First-principles data

Within r²SCAN, GeHfO4 (P63mc) is found to have an atomic volume of 25 Å^3/atom. Measurements on GeHfO4 (I41/a) find a volume of 10.34 Å³/atom (diffraction).

Ta3WHfC5 (Imm2) (on the lattice of Ta3WVC5) was studied in GGA-PBEsol, where its electronic density of states near the Fermi level (within about 0.2 eV) equals 0.310 states/eV per atom.

Ag2As2Ce (P-3m1) ((10-10) biaxial strain, ε_∥ = -1.5%, ε_⊥ = 0) was studied in GGA-PBE, where its lowest Γ-point phonon frequency excluding acoustic modes (imaginary reported as negative) equals 72.70 cm⁻¹.

cubic perovskite cesium tin triiodide was studied in r²SCAN, where its calculated minimum direct band gap equals 0.507 eV.

Within GGA-PBE, WP2 (Cmc21) (-0.5% biaxial strain in the (100) plane) is found to have a unit-cell parameter a of 3.199 Å, a b of 11.15 Å, a c lattice constant of 4.978 Å, a D_calc of 9.190 g/cc, an avg. NN distance r_NN of 2.272 Å and a shortest center-to-vertex distance in the P coordination polyhedron of 2.162 Å. As measured, WP2 (orthorhombic Cmc2_1, Cmc21) has a = 3.164, c = 4.98 Å (powder X-ray diffraction, on the paper's own axes). As measured, unstrained WP2 (MoP2 type, Cmc21) has a density of 9.17 g/cm³.

EuGeN2 (P3m1) was studied in r2SCAN+rVV10, where its net magnetic moment μ equals 1.7 μB/atom.

Within GGA-PBE, WMoAl10 (P312) (at 16 GPa) is found to have an atomic volume of 14 Å^3/atom.

Within GGA-PBE, In4Al2P5Sb (Pm) (-4.5% uniaxial strain along [001]) (remark: doubtful: it includes the strain energy of another functional's geometry) is found to have an energy difference ΔE with respect to the unstrained lattice of 25.57 meV/atom.

CNTi2 (Cm) was studied in GGA-PBE, where its electronic density of states near the Fermi level (within about 0.4 eV) equals 0.307 states/eV per atom.

Within PET-MAD-S 1.6 (machine-learned potential), CuIn2 (P-3m1) (at 1 GPa) is found to have an atomic volume of 20 Å^3/atom.

barium tritelluride (P-42_1m) was studied in vdW-DF2, where its atomic volume equals 41 Å^3/atom.

AlGaIn2Sb4 (P-4m2) was studied in r²SCAN, where its orientationally averaged effective hole mass (harmonic average) equals 0.074 mₑ.

Pb2SnTiO6 (Pmm2) (+2.25% shear strain between [100] and [010]) was studied in r²SCAN, where its electron effective mass equals 0.79 mₑ.

Within PET-OMat-S (machine-learned potential), a sheet of Ga2SeS (-2% biaxial strain in its plane) is found to have an energy difference ΔE with respect to the unstrained lattice of 7.326 meV/atom and an average in-plane stress (tensile positive) of -2.042 N/m.

tetrataenite (FeNi) (+2% strain applied along the [001] axis) was studied in revPBE, where its atomic volume equals 12 Å^3/atom. Experimentally, unstrained FeNi (P4/mmm) has a volume of 11.49 Å³/atom (diffraction).

Within GGA-PBEsol, Ba2O6PbTi (Fm-3m) is found to have a ΔH_f of -2.5 eV/atom.